Calculated properties

| Compound | Space group | Case | observed | Theory | Remark | Volume per atom [Å³/atom] |
|---|---|---|---|---|---|---|
| MgMnP | P4/nmm | - | - | r2SCAN | - | 14.5 |
| Cu2HgSnS4 | I-42m | - | - | vdW-DF3-opt2 | - | 21.5 |
| SrZnSi | P63/mmc | - | - | MS-PBEl | - | 24.3 |
| SrPd2SiAs | I4mm | - | - | r2SCAN | - | 19.0 |
| Pt3Cu | P63/mmc | - | - | WC | - | 14.4 |
| TaMoSi4C6 | P3m1 | - | - | HSE06 | - | 11.3 |
| wurtzite AlAs | P63mc | - | AlAs (F-43m): volume = 22.67 Å³/atom (diffraction) | MS2 | - | 23.0 |
| MoNiGe | Imma | - | - | SOGGA | - | 12.8 |
| Sc2SbP | P63/mmc | - | - | PET-OMAD-S (machine-learned potential) | - | 21.0 |
| PtAg2Cu3 | P-6m2 | - | - | HSE06 | - | 14.6 |
| ordered Hf0.5Ti0.5Ge2 | Amm2 | under biaxial strain of +2.4% in the (001) plane | - | HISS+SOC | - | 17.1 |
| ordered Cd0.5Hg0.5S | I-42d | under biaxial strain of +1.5% in the (100) plane | - | r2SCAN | - | 25.9 |
| PdGaSn | F-43m | - | - | HSE06 | - | 20.0 |
| Sc2HfPd | P4/mmm | - | - | PET-OMat-S (machine-learned potential) | - | 20.6 |
| ordered TaW0.5Mo0.5 | Fm-3m | - | - | OFR2 | - | 16.5 |
| RbScGeBr6 | P312 | - | - | PET-OMat-S (machine-learned potential) | - | 38.0 |
| ordered CuGaSe0.5Te1.5 | C2 | under biaxial strain of -3.6% in the (001) plane | - | HSE06 | - | 25.2 |
| ZrRhSb | F-43m | - | - | LDA | - | 20.0 |
| Zn3Se2Te | C222 | - | - | PET-OMAD-S+D3(BJ) (machine-learned potential) | - | 23.4 |
| ZrV5 | Cmmm | - | - | HSE06 | doubtful: it relaxed to a cell whose proportions differ from the given one's by over 8% | 14.7 |
| BaIrNiAu | R3m | - | - | HSE12+SOC | - | 23.0 |
| Pd3InSnSe2 | R-3m | - | - | PBEsol | - | 19.3 |
| ZrAlSe | P4/nmm | - | - | r2SCAN | - | 19.9 |
| Ca4SnP | P4/mmm | - | - | PET-MAD-S 1.6 (machine-learned potential) | - | 31.1 |